Simulation summary

Formula & Space group & Case & experimental value & Functional & Remark & Volume [Å³ per atom] \\
\hline
Ag4Sn & I4/m & - & - & PBEsol & - & 18 \\
TaRh & P4/mmm & - & - & r²SCAN & - & 16 \\
In$_{2}$Ga$_{2}$PSbAsN & No. 6 & - & - & HSE06 & - & 23 \\
Mn$_{2}$CdHgS$_{3}$Se & No. 6 & - & - & HSE06 & not the ground state & 25 \\
titanium sulfide (TiS$_{2}$) & No. 186 & - & TiS2 (C2/m): volume = 39.12 Å³/atom (diffraction) & LDA & - & 18 \\
Al6AsSb5 & Pmm2 & - & - & PBEsol & - & 28 \\
manganese rhenium iron boride (Mn$_{2}$ReFeB$_{4}$) & No. 6 & - & - & BEEF-vdW & - & 9 \\
intermetallic Ti$_{2}$MoRu$_{9}$ & No. 164 & - & - & mBEEF & - & 14 \\
TiNi5 & Cmmm & -1% uniaxial strain along [001] & - & HSE06 & - & 11 \\
cubic perovskite BaMoO$_{3}$ & - & under uniaxial strain of +0.5% in the [001] direction & - & r²SCAN & - & 13 \\
magnesium mercury zinc telluride (Mg$_{2}$HgZn$_{2}$Te$_{5}$) & No. 160 & at a pressure of 1 GPa & - & PBEsol & - & 31 \\
M'-LuTaO4 & P2/c & - & volume = 11.92 Å³/atom (diffraction) & r²SCAN & - & 12 \\
intermetallic PtCu$_{2}$Sn$_{2}$ & No. 187 & - & - & PBEsol & - & 18 \\
Ti4Ru4C3N & I4mm & - & - & HSE06 & - & 11 \\
Ti3Pt & Pm-3n & - & volume = 15.91 Å³/atom (diffraction) & HSEsol+SOC & - & 15 \\
In$_{3}$GaNAs$_{3}$ & No. 38 & - & - & PET-OMat-S (machine-learned potential) & - & 25 \\